1. Cd₇Sn₃ (C2/m, No. 12): DFT (r2SCAN) ΔEf 0.1 eV per atom
2. Ti₆AgIn (Pm3̄, No. 200): DFT (PBEsol) computed E_gap 0.0 eV
3. In₂Ga₃Sb₅ (R3m, No. 160): hybrid DFT (HSE06) computed E_gap 0.2 eV; vs experimental value: Ga0.6In0.4Sb (alloy, F-43m): band gap 0.4 eV (polycrystal, 300 K, electrical and optical)
4. Ta₃Tl (P4/mmm, No. 123): GAM lowest optical phonon frequency at Γ (imaginary shown as negative) 114.7 1/cm
5. Mg₂VO₃ (Immm, No. 71): hybrid DFT (HSE06) total magnetic moment per atom 0.0 Bohr magnetons per atom
6. Ti₂RhC (P6₃/mmc, No. 194), in the V₂RhC lattice: DFT (r2SCAN) resistivity ρ at 300 K 11 μΩ-cm
7. Ti₂N₂S (I4/mmm, No. 139): PET-OMAD-S (machine-learned potential) stiffness matrix element C44 15.57 GPa, VRH Poisson's ratio 0.388, longitudinal sound speed in the polycrystalline material 7.606 km/s, shear sound speed (polycrystalline) 3.252 km/s, Debye temperature derived from elastic moduli 431.4 K
8. Zn₉Al₂Ga (P1̄, No. 2): vdW-DF-cx (remark: doubtful: it relaxed to a cell whose proportions differ from the given one's by over 8%) computed E_gap 0.0 eV
9. La4AsPI4 (C2/m): rVV10 ΔEf -1.8 eV per atom
10. YAlCO (P6₃mc, No. 186): MACE-MPA-0+D3(BJ) (machine-learned potential) K0 156 GPa
11. MgIr2Sn2 (P-3m1), +1.5% biaxial strain in the (11-20) plane: hybrid DFT (HSE06) mean atomic volume 19 Å³/atom
12. cobalt monosilicide (Pnma, No. 62), under biaxial strain of +2.4% in the (001) plane: hybrid DFT (HSE06) (remark: without LO-TO splitting) ω_max(Γ) 408 1/cm; vs experimental value: unstrained CoSi (P213): highest zone-centre phonon 420 cm⁻¹ (single crystal, infrared reflectivity)
13. PtAuAl₄ (P4/mmm, No. 123): PET-MAD-S 1.6 (machine-learned potential) ω_max(Γ) of the simulation cell 316.2 1/cm
14. Sn₂SiS₂Se₄ (P3m1, No. 156), at 3 GPa: HSE06+D3 volumetric change -9.089 %
15. MgScPt (Cmcm, No. 63): DFT (PBEsol) K0 106 GPa
16. Pb₂OSe (I4̄2d, No. 122): DFT (LDA) (remark: doubtful: it includes the strain energy of another functional's geometry) ΔEf -0.7 eV per atom
17. Be₂Br₃I (Cm, No. 8): r2SCAN+D3(BJ) (remark: without LO-TO splitting) ω_max(Γ) 576 1/cm
18. Mg₂Pb₃S₃Se₂ (R3̄m, No. 166): MACE-MPA-0 (machine-learned potential) lowest optical phonon frequency at Γ (imaginary shown as negative) 27.26 1/cm
19. Sc₂ZnAl (P4/mmm, No. 123): PET-OMAD-S (machine-learned potential) (remark: without LO-TO splitting) ω_max(Γ) 277 1/cm
20. L10 FePt (P4/mmm), +3% uniaxial strain along [100]: MEAM (force field) mean atomic volume 13 Å³/atom; vs experimental value: unstrained FePt (P4/mmm): volume 13.70 Å³/atom (diffraction)
21. Cs₄TlI₄Cl (I4, No. 79), uniaxially strained by -0.8% along [100]: hybrid DFT (HSE06) computed E_gap 4.6 eV
22. CaAg4P2 (Cmmm), +1.6% biaxial strain in the (001) plane, other dimensions held: PET-MAD-S 1.6 (machine-learned potential) (remark: without LO-TO splitting) ω_max(Γ) 332 1/cm
23. NiAs-type BaO (P63/mmc), -1.2% uniaxial strain along [1-100]: rigid-ion Morse (force field) mean atomic volume 21 Å³/atom
24. InGaAl₄P₆ (P3m1, No. 156), under biaxial strain of -1% in the (0001) plane: hybrid DFT (HSE06) computed smallest valence-to-conduction band gap at the same k-point 2.450 eV